Within PET-OMat-S (machine-learned potential), Li2EuGeS4 [I-42m] (+1.5% biaxial strain in the (100) plane) is found to have an E_strain of 2.245 meV/atom and an average of the two in-plane principal stresses (tension taken as positive) of 1.120 GPa. Within EAM (force field), Co4Ag3 [R-3m] is found to have a bulk elastic modulus of 147 GPa. TaNb2Mn3 [I4/mmm] (I4/mmm order with 67% unlike pairs) was studied in MACE-MPA-0 (machine-learned potential), where its G_H equals 95.01 GPa, its Young's modulus E in the Hill approximation equals 253.4 GPa, its maximum phonon frequency at Γ (simulation cell) equals 273.5 cm^-1, its configurational energy (P4/mmm ordering taken as zero) equals 1.008 meV/atom, its VRH Poisson's ratio equals 0.334 and its longitudinal sound velocity v_l (polycrystalline) equals 6.108 km s⁻¹. NiWO4 [P2/c] (-1% biaxial strain in the (010) plane) was studied in SevenNet-0 (machine-learned potential), where its E_strain equals 1.439 meV/atom and its average of the two in-plane principal stresses (tension taken as positive) equals -2.092 GPa. CaBiSe2Br [C2/m] was studied in MACE-MPA-0 (machine-learned potential), where its bulk elastic modulus equals 21 GPa. In experiments on C7H9NO2S (P1), the volume is 10.14 Å³/atom (295 K, diffraction). C7H9NO2S [P1] was studied in r²SCAN+D3(BJ), where its cell volume per atom equals 9.4 Å³ per atom. Ga5NAs2Sb2 [R3m] was studied in HSE06, where its cell volume per atom equals 22.9 Å³ per atom. Within SCAN, Ba2Bi2O5 [P21/c] (at 4.5 GPa) is found to have an average electron effective mass of 0.56 m₀. Within MACE-MPA-0 (machine-learned potential), MgTiN2 [I-42d] is found to have a C44 of 84.16 GPa, a VRH Poisson's ratio of 0.323, a longitudinal sound velocity v_l (polycrystalline) of 8.270 km s⁻¹, an aggregate shear-wave velocity V_S of 4.225 km s⁻¹ and a Debye temperature from elastic constants of 603.0 K. Within PET-MAD-S 1.6 (machine-learned potential), Cd3HgSSe3 [P3m1] is found to have a lowest optical-branch frequency at the BZ center (negative for an imaginary mode) of 26.14 cm^-1. Mn2Ir2Co2GaSi [P-4m2] (+1.5% biaxial strain in the (001) plane) was studied in HISS, where its magnetization M equals 1.30 μ_B/atom. Within PBEsol, CuCd2GaS4 [I-42m] is found to have an average electron effective mass of 0.10 m₀. ScAgSe2 [P-3m1] (+2.25% biaxial strain in the (10-10) plane) was studied in mBEEF, where its computed band-gap energy equals 1.07 eV. LaTiP2 [R-3m] was studied in PBEsol, where its C13 equals 83.41 GPa, its C33 equals 175.1 GPa, its C44 equals 87.29 GPa, its VRH Poisson's ratio equals 0.267, its longitudinal sound velocity v_l (polycrystalline) equals 5.947 km s⁻¹ and its aggregate shear-wave velocity V_S equals 3.353 km s⁻¹. CO2 phase III (at 2 GPa) was studied in PBEsol+D3, where its average electron effective mass equals 1.35 m₀. Within LDA, Sc2ZnSnN4 [Pm] is found to have a cell volume per atom of 13.5 Å³ per atom. Within r2SCAN, Eu2PBr [R-3m] (-1% uniaxial strain along [11-20]) is found to have a magnetization M of 3.49 μ_B/atom. Within r2SCAN, Ti3Re8Al [P3m1] (-1.5% biaxial strain in the (0001) plane) is found to have an ε_zz (z normal to the (0001) plane) of 1.497 %. RuNi3Co2 [P3m1] was studied in BLYP, where its computed band-gap energy equals 0.00 eV. Within PET-OMat-S (machine-learned potential), Zr2FeN [P6_3/mmc] is found to have a C44 of 46.74 GPa, a VRH Poisson's ratio of 0.323, a longitudinal sound velocity v_l (polycrystalline) of 5.715 km s⁻¹, an aggregate shear-wave velocity V_S of 2.925 km s⁻¹ and a Debye temperature from elastic constants of 395.9 K. Within LDA, MnCo7 [P-6m2] (remark: doubtful) is found to have a bulk elastic modulus of 259 GPa. Within PBEsol, Ni4SnSi3 [Cmm2] (on the lattice of Ni4GeSi3) is found to have a computed band-gap energy of 0.00 eV. Within r2SCAN, ZrPdGa [P63/mmc] is found to have a cell volume per atom of 17.0 Å³ per atom. La4Au3Pb [Pmm2] was studied in r2SCAN, where its bulk elastic modulus equals 63 GPa. Ba3Ga3Si2SbO14 [P321] was studied in HSE06, where its formation energy per atom equals -2.60 eV/atom. CaTl2Bi2 [I4/mmm] was studied in PBEsol, where its electronic density of states near the Fermi level (within about 0.2 eV) equals 0.508 states/eV per atom and its relative energy E_rel (reference: P63/mmc structure) equals -50.91 meV/atom. BaYLiSSe2 [Cmcm] was studied in AM05, where its harmonic mean of the directional hole effective masses equals 0.525 m₀. Within PET-OMAD-S (machine-learned potential), white tin (Sn) (+2.25% shear strain between [110] and [001]) is found to have an E_strain of 0.651 meV/atom and a τ of 0.365 GPa. Within PBEsol+SOC, VCdBr4 [C2/m] (spins parallel) is found to have a maximum site-projected spin moment of 2.598 Bohr magnetons and a magnitude of the largest atomic orbital magnetic moment of 0.017 Bohr magnetons. MgCu2GeSe4 [I-42m] was studied in N12, where its lowest optical-branch frequency at the BZ center (negative for an imaginary mode) equals 55.69 cm^-1. Within PBEsol+SOC, EuPd5 [P6/mmm] (+0.5% biaxial strain in the (0001) plane) is found to have a magnetization M of 1.08 μ_B/atom. Within optB86b-vdW, CoSeS [Pmn2_1] (no spin) (remark: doubtful: it includes the strain energy of another functional's geometry) is found to have an energy relative to the ferromagnetically initialized state of 0.24 meV per Co atom.